First-principles data

Calculations on orthorhombic intermetallic RaAg$_{2}$Au$_{4}$ (space group Pnma) with r2SCAN yield a net magnetic moment μ of 0.00 μB per atom.
With r²SCAN+rVV10, we obtain for orthorhombic ZnGeAsP (space group I2$_{1}$2$_{1}$2$_{1}$) an E$_{form}$ of -0.24 eV atom⁻¹.
With r2SCAN, we obtain for trigonal YInN$_{2}$ (yttrium indium nitride) (space group P$\bar{3}$m1) an E$_{form}$ of -0.72 eV atom⁻¹.
Calculations on YMn2Cm2O4NCl2 (space group P-4m2) with r2SCAN yield a max. AM spin splitting of 0.44 eV, a mean altermagnetic band splitting of 0.038 eV and an E(lowest non-altermagnetic order) − E(lowest altermagnetic order) of 0.5 meV per magnetic atom.
With r²SCAN+rVV10, we obtain for the (001) surface of BaSeS2 (space group P-421m) a surface energy σ of 0.59 J/m2.
With r²SCAN+U, we obtain for CuFeHf2O6 (space group P-1) an E$_{form}$ of -2.78 eV atom⁻¹.
With r2SCAN, we obtain for orthorhombic intermetallic TcRu$_{3}$ (space group Pmmn) a modulus of rigidity of 207 GPa and an elastic modulus of 517 GPa.
With r²SCAN+rVV10, we obtain for monoclinic B$_{2}$O$_{3}$ (space group Cc) a modulus of rigidity of 14 GPa and an elastic modulus of 33 GPa. When B2O3 (amorphous) is measured, the shear modulus is 6.4 GPa (solid-like (unrelaxed) modulus of the glass) and the Young's modulus is 17 GPa.
With r2SCAN, we obtain for rock-salt SrO (space group Fm$\bar{3}$m) a modulus of rigidity of 59.9 GPa and an elastic modulus of 148 GPa. Measurements on it find a shear modulus of 58.7 GPa and a Young's modulus of 142.3 GPa (300 K, Hill average of single-crystal elastic constants).
With r2SCAN, we obtain for hexagonal Ta$_{2}$OsC (tantalum osmium carbide) (space group P6$_{3}$/mmc) an E$_{form}$ of -0.44 eV atom⁻¹.
Calculations on hexagonal AlTi$_{3}$N$_{5}$ (aluminum titanium nitride) (space group P6$_{3}$/mmc) with r2SCAN yield a mean atomic volume of 13.5 Å³ per atom.
With r2SCAN, we obtain for monoclinic BaGa$_{4}$O$_{7}$ (barium gallium oxide) (space group Pm) a mean atomic volume of 13.0 Å³ per atom.
With r2SCAN, we obtain for tetragonal BaIr$_{2}$O$_{5}$ (barium iridium oxide) (space group P4/mmm) a net magnetic moment μ of 0.00 μB per atom.
Calculations on HfZrSnO6 (space group Pna2_1) with r²SCAN+rVV10 yield a mean atomic volume of 12.1 Å³ per atom.
With HSE06 fit to orders, Monte Carlo, we obtain for rhombohedral Cd$_{3}$IrO$_{6}$ (cadmium iridium oxide) (space group R$\bar{3}$) (transition: Curie) a Curie temperature from HSE06 energy mapping of 95 K.
With r²SCAN+rVV10, we obtain for monoclinic La$_{2}$Ni$_{2}$Se$_{5}$ (lanthanum nickel selenide) (space group C2) an E$_{form}$ of -1.33 eV atom⁻¹.
With r2SCAN, we obtain for the (010) surface plane of monoclinic Bi$_{2}$Mn$_{4}$O$_{9}$ (bismuth manganese oxide) (space group C2/c) an ionization potential of 4.71 eV.
Calculations on triclinic Na$_{2}$Mg(SO$_{3}$)$_{2}$·2H$_{2}$O (space group P$\bar{1}$) with r²SCAN+rVV10 yield a net magnetic moment μ of 0.00 μB per atom.
Calculations on monoclinic NbF (niobium fluoride) (space group P2$_{1}$/c) with r2SCAN yield a net magnetic moment μ of 0.00 μB per atom.
Calculations on TbY7H16 (space group Fm-3m) with r2SCAN yield a modulus of rigidity of 54 GPa and an elastic modulus of 134 GPa.
With r2SCAN, we obtain for PrH3 (space group Pnnm) (remark: 4f moments left out) a net magnetic moment μ of 0.00 μB per atom.
Calculations on trigonal Fe$_{3}$Co$_{3}$N$_{2}$ (iron cobalt nitride) (space group P321) with r2SCAN yield an E$_{form}$ of 0.07 eV atom⁻¹.
Calculations on orthorhombic Sr$_{9}$Ni$_{3}$O$_{14}$ (strontium nickel oxide) (space group Pmmm) with r2SCAN yield a modulus of rigidity of 61 GPa and an elastic modulus of 156 GPa.
Calculations on hexagonal TiCrAs (titanium chromium arsenide) (space group P$\bar{6}$2m) with r2SCAN yield a density of 6.48 g cm⁻³, an energy relative to competing phases of 82 meV per atom, an E$_{coh}$ of 4.31 eV atom⁻¹ and a N(E$_{F}$) of 0.68 per eV per atom.
Calculations on orthorhombic TiGe (titanium germanide) (space group Pnma) with PBEsol yield an E$_{form}$ of -0.67 eV atom⁻¹.
With r²SCAN+rVV10, we obtain for monoclinic ordered Zr$_{0.5}$Ti$_{0.5}$S$_{3}$ (space group Pm) a density of 3.48 g cm⁻³, an energy relative to competing phases of 17 meV per atom and an E$_{coh}$ of 4.95 eV atom⁻¹.
With r²SCAN+U, we obtain for trigonal NiRe$_{2}$O$_{8}$ (nickel rhenium oxide) (space group P$\bar{3}$m1) a mean atomic volume of 16.0 Å³ per atom.
Calculations on tetragonal NaAlTe$_{2}$ (sodium aluminum telluride) (space group I$\bar{4}$2d) with r2SCAN yield an E$_{form}$ of -0.84 eV atom⁻¹.
With r²SCAN+rVV10 with independent particles and HSE06's gap, where absorption reaches 1 per μm, we obtain for InVO4 (space group Cmcm) (gap: HSE06, wavelength: 589, thickness: 500) an E(α = 1 μm⁻¹) of 4.97 eV.
Calculations on tetragonal Co$_{3}$Ce$_{2}$P$_{2}$N$_{2}$ (space group I4/mmm) with r²SCAN+rVV10 yield a mean atomic volume of 13.9 Å³ per atom.
Calculations on tetragonal Ta$_{4}$Ge (tantalum germanide) (space group I$\bar{4}$) with r2SCAN yield a net magnetic moment μ of 0.00 μB per atom.
Calculations on tetragonal CaMn$_{2}$As$_{2}$ (calcium manganese arsenide) (space group I4/mmm) with r2SCAN yield a density of 4.87 g cm⁻³, an energy relative to competing phases of 84 meV per atom and an E$_{coh}$ of 3.69 eV atom⁻¹.